- PbTlPt (space group F$\bar{4}$3m): r²SCAN B$_0$ 74 GPa
- thallium(I) sulfide (Tl$_2$S) (space group P6$_3$/mmc): r2SCAN+rVV10 energy of exfoliation 19.0 meV/Å^2, exfoliation energy per unit area without the van der Waals term 6.6 meV/Å^2
- CdS$_2$ (space group P$\bar{4}$2$_1$m), (001)-oriented surface: r2SCAN+rVV10 surface formation energy 0.30 J m-2
- AgSr$_2$AsI$_2$ (space group P6$_3$/mmc): r2SCANh V/N 35.5 Å^3/atom
- Li2AgGaSiS5 (space group P21), P on S's site: the study of a defect (r2SCAN, against HSE06's band edges) mid-gap defect formation energy in the most favourable chemical-potential limit 1.09 eV
- Sr$_8$Sb$_5$Br (space group I$\bar{4}$), (100)-oriented surface: r2SCAN+rVV10 (remark: may be polar) surface formation energy 0.79 J m-2
- Al$_2$Ca$_2$Ge$_2$Te (space group P3m1): r²SCAN rigidity modulus 36 GPa, modulus of elasticity in tension 90 GPa
- N$_3$H$_{12}$KSn$_4$F$_{12}$ (space group R3), (11$\bar{2}$0)-oriented surface: r²SCAN surface formation energy 0.11 J m-2
- AlFePt$_2$ (space group I4/mmm), (112)-oriented surface, slab: large: r²SCAN carbon adsorption energy calculated with the r²SCAN functional 3.23 eV, oxygen adsorption energy calculated with the r²SCAN functional -0.42 eV, difference in adsorption energies (C minus O) at the r²SCAN level 3.65 eV
- CoTi2S4 (space group P-3m1): r²SCAN magnetic moment per atom 0.15 Bohr magnetons per atom
- CuBiS (space group P1), H interstitial defect (H$_{\mathrm{i}}$): r2SCAN, against HSE06's band edges defect formation energy of interstitial hydrogen in the +1 charge state for E$_F$ at the top of the valence band 0.91 eV
- Sn$_2$HfO$_4$ (space group P4$_2$/mbc): r2SCAN+rVV10 magnetic moment per atom 0.00 Bohr magnetons per atom
- cadmium telluromolybdate (CdMoTeO$_6$) (space group P$\bar{4}$2$_1$m): r²SCAN V/N 14.2 Å^3/atom [expt.: volume = 14.07 Å³/atom (293 K, diffraction)]
- Hf$_3$TiGe$_7$TcF$_{32}$ (space group P1): r2SCAN+rVV10 (remark: the magnetic order is undecided) largest site-resolved magnetic moment 3.57 μB, volume magnetization μ$_{0M}$ 0.09 T, energy change from FM to the most stable non-FM ordering 0.0 meV per magnetic atom
- CuLiO$_2$ (space group P2$_1$/c): r2SCAN+U B$_0$ 85 GPa
- RbGaSi2S6 (space group #1): r²SCAN ρ 2.83 g cm⁻³, signed distance to the hull of all other phases (positive above) -31 meV/atom, cohesive energy per atom 4.06 eV atom⁻¹
- CaGe$_2$O$_5$ (space group Cmce): r²SCAN ΔH$_f$ -2.19 eV atom⁻¹
- GaZn$_3$NaS$_5$ (space group P2$_1$3): r2SCAN+rVV10 V/N 19.6 Å^3/atom
- Zr$_9$In$_6$N$_{13}$ (space group P$\bar{3}$m1): PBEsol V/N 15.0 Å^3/atom
- FeMn$_4$B$_5$ (space group Pnma): r²SCAN ρ 6.62 g cm⁻³, signed distance to the hull of all other phases (positive above) 3 meV/atom, cohesive energy per atom 5.29 eV atom⁻¹, electronic density of states at the Fermi level N(E$_F$) 0.28 per eV per atom
- AlNa$_3$Te$_3$ (space group P2$_1$/c): r2SCAN+rVV10 shallow-donor binding energy in the hydrogenic effective-mass approximation 161.75 meV, donor Bohr radius 4.9 angstrom, static dielectric constant for point-charge screening 9.9
- Sn$_6$Fe$_6$Sc (space group P6/mmm): r²SCAN ΔH$_f$ -0.06 eV atom⁻¹
- AgS$_{16}$AsF$_6$ (space group C2/c): HSE06 calculated electronic band gap 3.59 eV
- NiAs-type magnesium selenide: r2SCAN+rVV10 ρ 4.21 g cm⁻³, signed distance to the hull of all other phases (positive above) 13 meV/atom, cohesive energy per atom 3.72 eV atom⁻¹ [expt.: MgSe (phase not stated): cohesive energy = 662 kJ/mol, or 3.43 eV per atom (heats of formation); MgSe (rock salt, Fm-3m): density = 4.2 g/cm³]
- Tl$_2$Hf$_3$C$_2$ (space group C2/m): r²SCAN V/N 17.5 Å^3/atom
- Bi$_3$NaO$_8$ (space group C2/m), (401)-oriented surface: r2SCAN+rVV10 surface formation energy 0.66 J m-2
- barium selenide (BaSe) (space group P6$_3$/mmc): HSE06 V/N 36.8 Å^3/atom [expt.: BaSe (Fm-3m): volume = 35.94 Å³/atom (diffraction)]
- FeSe (space group I-4m2): r2SCAN+rVV10 ΔH$_f$ -0.26 eV atom⁻¹ [expt.: FeSe (P4/nmm): formation enthalpy = -69 kJ/mol (298 K)]
- Zr$_7$Hf$_2$Mg$_3$Li$_{12}$N$_{18}$ (space group Cm): r²SCAN V/N 10.9 Å^3/atom
- Ni$_5$Li$_2$O$_6$ (space group R$\bar{3}$m): r2SCAN+U+rVV10 V/N 8.8 Å^3/atom
- NaSi$_2$As$_3$O$_{12}$ (space group R$\bar{3}$): HSE06 calculated smallest direct band-gap energy E$_g$,dir 5.82 eV
- InHf29N40 (space group Cm): r²SCAN rigidity modulus 122 GPa, modulus of elasticity in tension 305 GPa